Calculated properties

At the HSEsol level, potassium metasilicate (K2SiO3) (P2_1/c) shows a formation energy per atom of -2.46 eV atom⁻¹. When K2SiO3 (phase not stated) is measured, the formation enthalpy is -1548.1 kJ/mol (single crystal, 298.15 K, HF solution calorimetry). According to optB88-vdW, brannerite-type MgV2O6 (C2/m) has a formation energy per atom of -2.70 eV atom⁻¹. When it is measured, the formation enthalpy is -2200.5 kJ/mol, or -2.5341 eV/atom (298 K). At the B3LYP level, monoclinic germanium monophosphide (C2/m) (remark: it relaxed far from the starting structure) shows a formation energy per atom of -0.04 eV atom⁻¹. When it is measured, the formation enthalpy is -21 kJ/mol (298.15 K). At the rev-vdW-DF2 level, indium trichloride (InCl3) (C2/m) shows a formation energy per atom of -1.26 eV atom⁻¹. When InCl3 (C2/m) is measured, the formation enthalpy is -1.392 eV/atom (298 K). According to GGA-PBEsol, full-Heusler Co2TiGa has a formation energy per atom of -0.56 eV atom⁻¹. Experimentally, it has a formation enthalpy of -216.8 kJ/mol (powder, 298 K, high-temperature direct synthesis calorimetry). According to BLYP, Rb2TeI6 (Fm-3m) has a formation energy per atom of -0.77 eV atom⁻¹. At the HSEsol level, TlInP2Se6 (P-1) shows a formation energy per atom of -0.35 eV atom⁻¹. According to r²SCAN, corrected for spin-orbit coupling, monoclinic Cu6Sn5 has a formation energy per atom of 0.02 eV atom⁻¹. As measured, it has a formation enthalpy of -77.4 kJ/mol (η', 298 K). At the r²SCAN level, half-Heusler TiCoSn shows a formation energy per atom of -0.28 eV atom⁻¹. According to r²SCAN+D3, β-iron(II) sulphate (remark: D3 may have made this false) has a formation energy per atom of -1.50 eV atom⁻¹. Measurements on FeSO4 (phase not stated) find a formation enthalpy of -928.4 kJ/mol (298 K). At the r²SCAN+rVV10 level, potassium ytterbium double tungstate (KYbW2O8) (C2/c) shows a formation energy per atom of -2.72 eV atom⁻¹. At the rev-vdW-DF2 level, karrooite (magnesium dititanate) (Cmcm) shows a formation energy per atom of -3.17 eV atom⁻¹. When MgTi2O5 (Cmcm) is measured, the formation enthalpy is -2509 kJ/mol (298 K, NIST-JANAF thermochemical tables). According to OFR2, barringerite (diiron phosphide) has a formation energy per atom of -0.41 eV atom⁻¹. Experiment gives it a formation enthalpy of -39 kcal/mol (298 K). At the r²SCAN+rVV10 level, europium iron garnet (EuIG) shows a formation energy per atom of -2.36 eV atom⁻¹. At the AM05 level, GdIn3 (Pm-3m) shows a formation energy per atom of -0.49 eV atom⁻¹. At the GGA-PBEsol level, SrTa2O6 (Pnma) shows a formation energy per atom of -3.09 eV atom⁻¹. At the RPBE level, 1:2 ordered perovskite barium magnesium tantalum oxide shows a formation energy per atom of -2.83 eV atom⁻¹. According to r²SCAN, hexagonal Laves phase HfAl2 has a formation energy per atom of -0.52 eV atom⁻¹. According to r²SCAN0, orthorhombic calcium zirconium trioxide has a formation energy per atom of -3.65 eV atom⁻¹. When CaZrO3 (Pnma) is measured, the formation enthalpy is -1776 kJ/mol (powder, 298.15 K, hydrofluoric acid solution calorimetry). At the r²SCANh level, defect chalcopyrite zinc gallium sulfide shows a formation energy per atom of -0.93 eV atom⁻¹. At the r²SCAN+rVV10 level, LaNiC2 (Amm2) shows a formation energy per atom of -0.36 eV atom⁻¹. At the GGA-PBEsol level, rhombohedral bismuth(III) iodide shows a formation energy per atom of -0.45 eV atom⁻¹. Experimentally, it has a formation enthalpy of -150 kJ/mol (at 298 K). At the optB86b-vdW level, dicalcium magnesium disilicate (Ca2MgSi2O7) (P-42_1m) shows a formation energy per atom of -3.13 eV atom⁻¹. In experiments on it, the formation enthalpy is -3864.8 kJ/mol (akermanite, 298.15 K). At the vdW-DF2 level, CaWO4 (I41/a) shows a formation energy per atom of -3.05 eV atom⁻¹. In experiments on it, the formation enthalpy is -387 kcal/mol, or -2.8 eV/atom (298 K). According to r²SCAN+D4, Nb4AlC3 (P63/mmc) has a formation energy per atom of -0.67 eV atom⁻¹. According to BEEF-vdW, Pb7O4(BO3)Br3 (C2/c) (remark: it relaxed far from the starting structure) has a formation energy per atom of -1.36 eV atom⁻¹. At the HSE level, ZrIrSn (P-62c) shows a formation energy per atom of -0.94 eV atom⁻¹. According to rVV10, Cs3Nb2AsSe11 (Cc) has a formation energy per atom of -0.75 eV atom⁻¹. At the BEEF-vdW level, NaSc(SeO3)2 (Pnma) shows a formation energy per atom of -1.73 eV atom⁻¹. At the SCAN level, 3C-SiC (F-43m) shows a formation energy per atom of -0.29 eV atom⁻¹. When it is measured, the formation enthalpy is -65.3 kJ/mol (cubic, beta, 298.15 K). At the revTPSS level, barium manganese tetrafluoride (BaMnF4) (Cmc2_1) shows a formation energy per atom of -3.09 eV atom⁻¹. At the HSE level, rutile FeF2 (P42/mnm) shows a formation energy per atom of -2.60 eV atom⁻¹. When it is measured, the formation enthalpy is -686 kJ/mol.